We ran r2SCAN+rVV10 on Au1 Hg2 Sn1 (space group Cmce) and found that its volume per atom is 23.7 Å³ per atom.
When Mg2Ti3O8 (space group P63mc) is calculated with r2SCAN, the volume per atom is 10.9 Å³ per atom.
When CaLa3Al6Th2O18 (space group P321) is calculated with r2SCAN+U, the volume per atom is 10.8 Å³ per atom.
We ran r2SCAN+rVV10 on Cu1 In1 S4 Si1 (space group I$\bar{4}$) and found that its volume per atom is 20.5 Å³ per atom.
When Co5 W1 (space group P6$_{3}$/mmc) is calculated with r2SCAN, the volume per atom is 11.2 Å³ per atom.
We ran r2SCAN on Cr1 Mo3 Si8 (space group P4/mmm) and found that its volume per atom is 13.0 Å³ per atom.
We ran r2SCAN on As7 Ca2 I1 (space group P2$_{1}$3) and found that its volume per atom is 26.1 Å³ per atom.
In experiments on Ba2ZnGe2OS6 (P-421m), the volume is 24.96 Å³/atom (diffraction). When melilite-type Ba$_{2}$ZnGe$_{2}$OS$_{6}$ is calculated with r2SCAN, the volume per atom is 25.1 Å³ per atom.
We ran r2SCAN on Al1 Ir2 Mg1 (space group Fm$\bar{3}$m) and found that its volume per atom is 13.9 Å³ per atom.
When Ba2 O6 Sb1 Sc1 (space group Fm$\bar{3}$m) is calculated with r2SCAN, the volume per atom is 13.9 Å³ per atom.
We ran r2SCAN+rVV10 on As22 Mo1 Se24 Te12 V1 (space group P1) and found that its volume per atom is 25.9 Å³ per atom.
We ran r2SCAN on Al1 B2 Eu1 Ga6 Ge5 H8 Na7 O24 (space group P1) and found that its volume per atom is 14.1 Å³ per atom.
When B14 Cu14 Po1 S14 Se13 (space group P1) is calculated with r2SCANh, the volume per atom is 15.6 Å³ per atom.
We ran r2SCAN on Co2 Cr3 O12 (space group Ia$\bar{3}$d) (no spin) and found that its volume per atom is 12.0 Å³ per atom.
We ran r2SCAN+rVV10 on Ag1 F6 Li1 (space group P$\bar{3}$1c) and found that its volume per atom is 12.6 Å³ per atom.
Measurements on Li2WO4 (C2/c) find a volume of 10.36 Å³/atom (diffraction). We ran r2SCAN on Li$_{2}$WO$_{4}$ (dilithium tungstate) (space group I$\bar{4}$) and found that its volume per atom is 13.4 Å³ per atom.